DFT results

Crystal, Space group, System, Functional, Result, lab value
Cs2PtC2, P-3m1, +4.5% uniaxial strain along [0001], DFT-PBEsol, lattice constant a 5.553 Å; lattice constant c 5.432 Å; density 5.550 g/cm³; mean distance to the nearest neighbour 2.239 Å; shortest distance from Cs to its first shell of neighbours 3.271 Å; longest distance from Cs to its first shell of neighbours 3.746 Å, "unstrained Cs2PtC2 (P-3m1): a = 5.63, c = 5.229 Å (diffraction)"
NbYO4, "Cmmm, orthorhombic", under 7.5 GPa pressure, DFT-PBE, lattice constant a 6.860 Å; lattice constant b 7.030 Å; lattice constant c 3.215 Å; density 5.266 g/cm³; mean distance to the nearest neighbour 2.013 Å; shortest distance from Y to its first shell of neighbours 2.198 Å, NbYO4 (C2/c) at ambient pressure: density 5.52 g/cm³
Pb2TiSnO6, I4/m, -0.5% biaxial strain in the (110) plane, DFT (LDA), lattice constant a 5.567 Å; lattice constant c 7.973 Å; density 9.101 g/cm³; mean distance to the nearest neighbour 2.079 Å; shortest distance from O to its first shell of neighbours 1.934 Å; longest distance from O to its first shell of neighbours 2.052 Å, -
GaFe2Mg3, "Fd-3m, cubic", -, DFT-PBE, lattice constant a 11.80 Å, -
Mn2VSr3O9, "R-3m, rhombohedral", -, PBE+U, lattice constant a 5.585 Å; lattice constant c 21.29 Å, -
Co6LiP4, "P-6m2, hexagonal", -3% (11-20) biaxial strain, DFT-PBE, lattice constant a 6.430 Å; lattice constant c 3.230 Å; density 6.776 g/cm³; mean distance to the nearest neighbour 2.213 Å; shortest distance from Co to its first shell of neighbours 2.124 Å; longest distance from Co to its first shell of neighbours 2.634 Å, -
Ba2CuTlO5, P4/mmm, -, DFT-PBE, lattice constant a 3.845 Å; lattice constant c 9.730 Å; density 7.188 g/cm³; mean distance to the nearest neighbour 2.239 Å, "a = 3.869, c = 9.694 Å (1021, tetragonal, ceramic, 298 K, powder x-ray diffraction)"
Mg2AuAg, Fm-3m, +1.5% biaxial strain in the (111) plane, DFT (LDA), lattice constant a 6.484 Å; density 8.617 g/cm³; mean distance to the nearest neighbour 2.762 Å; shortest distance from Mg to its first shell of neighbours 2.762 Å; longest distance from Mg to its first shell of neighbours 2.823 Å; strain normal to the (111) plane -0.930 %, -
Ga4PAsSb2, "Cm, monoclinic", -0.8% (001) biaxial strain, DFT-PBEsol, lattice constant a 13.53 Å; lattice constant b 4.094 Å; lattice constant c 7.177 Å; density 5.328 g/cm³; mean distance to the nearest neighbour 2.453 Å; shortest distance from As to its first shell of neighbours 2.450 Å, -
Sn2S3Se, -, "free-standing 2D crystal, +6% uniaxial strain along the shortest lattice vector", DFT-r2SCAN, lattice constant a 3.937 Å; lattice constant b 12.65 Å; mean distance to the nearest neighbour 2.550 Å; height between the outermost atoms 3.196 Å; shortest distance from Se to its first shell of neighbours 2.663 Å; longest distance from Se to its first shell of neighbours 2.743 Å, -
CuNi, "C2/m, monoclinic", -, DFT-PBE, lattice constant a 8.345 Å; lattice constant b 2.520 Å; lattice constant c 4.388 Å; density 8.932 g/cm³; mean distance to the nearest neighbour 2.480 Å; β of the conventional cell 99.96 °, -
Au2CoTbDy2, "P2_1/m, monoclinic", -, DFT-PBE, lattice constant a 5.622 Å; lattice constant b 4.525 Å; lattice constant c 10.76 Å; β of the conventional cell 97.40 °, -